Computed values

## Zr3Sb (I-4)
r²SCAN results
formation enthalpy: -0.6 eV per atom

## nickel(II) oxalate (P21/c, #14)
HSE results
formation enthalpy: -1.3 eV per atom
experimental value: formation enthalpy -855.1 kJ/mol (powder)